- Mg2Ti2AlB10 (P6/mmm): r2SCAN V/N 8.9 Å³ per atom
- SrRu2Ge2 (I4/mmm): r2SCAN formation energy -0.55 eV atom⁻¹
- Cs2HfI6 (Fm-3m), carriers: both: a calculation of masses (PBEsol's bands fitted to HSE06's, with spin-orbit coupling) minimum eigenvalue of the electron effective mass tensor at the HSE06 level 1.44 m0, effective mass m* of electrons along the axis of largest mass from the HSE06 hybrid functional 1.44 m0, electron density-of-states effective mass (HSE06) 3.28 m0, assured conduction-band density of states effective mass at the HSE06 level 2.59 m0, electron complexity factor (HSE06) 3.4, assured n-type complexity factor calculated with the HSE06 hybrid functional 2.1
- Be2AuInTe4 (I-4): r2SCAN computed electronic band gap 1.04 eV
- Pt5PbSi (P4/mmm): r2SCAN with the coupling to phonons r2SCAN Sommerfeld coefficient 3.13 mJ/(mol K²)
- MgAlB (F-43m): r2SCAN V/N 13.8 Å³ per atom
- RhPdBe2 (P4/mmm): r2SCAN r2SCAN square-wire resistivity ρ (w = 8 nm, T = 300 K) 18.0 μΩ·cm
- CaPtH2 (P4/mmm): PBEsol lowest zone-center optical phonon frequency 150 cm⁻¹, maximum phonon frequency ω_max at the Gamma point (no NAC) 1151 cm⁻¹
- BeTiO3 (R-3c): HSE06 V/N 8.9 Å³ per atom
- chalcopyrite AgInSe2: HSE06 computed minimum direct band gap 0.93 eV; vs measured: band gap = 1.22 eV (single crystal, 295 K, optical absorption edge)
- Ca2Zn6Ge3 (P-62m): r2SCAN integrated solar absorptance A_sol of an optically flat surface 49 %, Q_LSP (−ε′/ε″) at 633 nm 0.00, spectral reflectance at 633 nm 48 %, daylight transmittance at a film thickness of 10 nm 17 %, polarization-dependent reflectance difference (633 nm) 7 points
- Rb2Sr2Zn2Te7 (C2/m): r2SCAN+rVV10 V/N 35.4 Å³ per atom
- Cs2BiH (Cmcm): r2SCAN ρ 3.86 g/cm^3, energy above the lowest-energy combination of other phases 4 meV/atom
- BaGa2H2 (P-3m1): r2SCAN formation energy -0.56 eV atom⁻¹
- LiRu2Rh2 (R-3m): PBEsol phonon-limited resistivity along the most conductive direction at 300 K 5.98 μΩ·cm, ratio of the largest to the smallest principal resistivity 3.58, electron-phonon resistivity at 77 K in the Ziman approximation 0.89 μΩ·cm, temperature coefficient of the phonon-limited resistivity at 300 K 0.38 % per K, Drude scattering time τ at 300 K 13.7 fs, unscreened plasma energy ħω_p calculated with the PBEsol functional 6.75 eV
- Sr2Mg2CuP3 (P63/mmc): r2SCAN electron density-of-states effective mass 1.689 m0, minimum directional electron effective mass 0.37 m0, electron effective mass in the heaviest direction 1.91 m0, CB to CB+1 separation ΔE at the CBM k-point 0.06 eV, hole density-of-states effective mass 1.233 m0, effective hole mass m_h* along the direction of smallest mass 0.303 m0
- La2Yb2Sb3 (I-4): r2SCAN formation energy -1.29 eV atom⁻¹
- CaY2Ag2S5 (Cm): PBEsol net spin moment 0.00 Bohr magnetons per atom
- Li3Ir (Fm-3m): r2SCAN lowest zone-center optical phonon frequency 227 cm⁻¹, maximum phonon frequency ω_max at the Gamma point (no NAC) 428 cm⁻¹
- Li2RaBi2 (P4/nmm): r2SCAN+rVV10 lowest plasma energy ħω_p over all polarisations 0.81 eV, integrated solar absorptance A_sol of an optically flat surface 50 %
- Rh2FeGa (Fm-3m): r2SCAN ρ 10.25 g/cm^3, energy of cohesion 5.14 eV atom⁻¹, density of states at the Fermi level 0.979 per eV per atom
- Li5SrIr2 (P4/mmm): r2SCAN formation energy 0.05 eV atom⁻¹
- Th2MoC2 (I4/mmm): r2SCAN net spin moment 0.00 Bohr magnetons per atom
- Mg2PCl (Pmc21): r2SCAN computed minimum direct band gap 2.59 eV